Calculated properties

Compound & Symmetry & Theory & Remark & Mean atomic volume [Å^3/atom] & measured \\
\hline
ordered Ba0.5Sr0.5MnO3 & No. 187 & MACE-MPA-0+D3(BJ) (machine-learned potential) & not the ground state & 13 & - \\
fluorite-type Al2Cu & - & EAM (force field) & - & 15 & Al2Cu (I4/mcm): volume 14.96 Å³/atom (diffraction) \\
ordered Mg0.5Hg0.5S & No. 160 & GGA-PBE & - & 25 & - \\
WTiO4 & No. 119 & GGA-PBE & - & 11 & - \\
Th2Al & No. 140 & PET-MAD-S 1.6 (machine-learned potential) & - & 28 & - \\
TaSiC2 & No. 186 & PET-OMat-S (machine-learned potential) & - & 12 & - \\
ordered Cd0.5Hg0.5S & No. 156 & rev-vdW-DF2 & - & 26 & - \\
YAlSc4N6 & Cm & DFT-LDA & - & 11 & - \\
ordered Zr0.5Ti0.5O2 & No. 51 & SevenNet-l3i5+D3(BJ) (machine-learned potential) & - & 13 & - \\
zinc-blende HgSe & F-43m & r2SCAN+D3(BJ) & - & 29 & volume 28.15 Å³/atom (diffraction) \\
RbLaF4 & No. 166 & DFT-LDA & - & 18 & RbLaF4 (Pnma): volume 16.84 Å³/atom (295 K, diffraction) \\
hafnium germanate (HfGeO4) & No. 65 & GGA-PBEsol & - & 11 & HfGeO4 (I41/a): volume 10.34 Å³/atom (diffraction) \\
Sc2InN3 & No. 71 & PET-MAD-S 1.6 (machine-learned potential) & - & 12 & - \\
BaPbTi2O6 & No. 25 & MACE-MPA-0 (machine-learned potential) & - & 14 & - \\
KLaZrSnO6 & No. 139 & GGA-PBE & - & 14 & - \\
Cu3Sn & No. 194 & BLYP & - & 16 & Cu3Sn (Cmcm): volume 14.29 Å³/atom (293 K, diffraction) \\
ordered BiSbS0.5Te2.5 & No. 12 & PBE+D3(BJ) & - & 31 & - \\
InGaPSb & P3m1 & GGA-PBEsol & - & 27 & - \\
ordered Cd0.5Zn0.5Se & No. 160 & Stillinger-Weber (force field) & - & 25 & - \\
ordered InP0.75Sb0.25 & No. 121 & PBE+D3(BJ) & - & 28 & - \\
ScTlSe2 & No. 166 & PET-OMAD-S (machine-learned potential) & - & 25 & - \\
spinel titanium disulfide & - & GGA-PBE & - & 20 & TiS2 (C2/m): volume 39.12 Å³/atom (diffraction) \\
Sr2ZnN2 & No. 139 & optB88-vdW & - & 19 & volume 19.24 Å³/atom (diffraction) \\
ZrNiSi2 & No. 31 & SevenNet-l3i5 (machine-learned potential) & - & 15 & - \\
ordered Ge0.25Si0.75 & No. 148 & GGA-PBE & - & 19 & - \\
Ni2AlBi & No. 31 & optB88-vdW & - & 16 & - \\
BaSrMgWO6 & No. 216 & BLYP & - & 14 & - \\
corundum-type titanium(III) oxide & - & MACE-MPA-0 (machine-learned potential) & - & 11 & volume 10.53 Å³/atom (diffraction) \\
wurtzite cadmium oxide & No. 186 & MACE-MPA-0+D3(BJ) (machine-learned potential) & - & 17 & CdO (Fm-3m): volume 12.94 Å³/atom (diffraction) \\
Ti3MoN2 & No. 44 & PET-MAD-S 1.6 (machine-learned potential) & - & 12 & - \\
ordered Si0.5Ge0.5 & No. 166 & PET-OMat-S (machine-learned potential) & - & 22 & - \\
TiNbGe2 & No. 65 & PET-OMAD-S (machine-learned potential) & - & 16 & - \\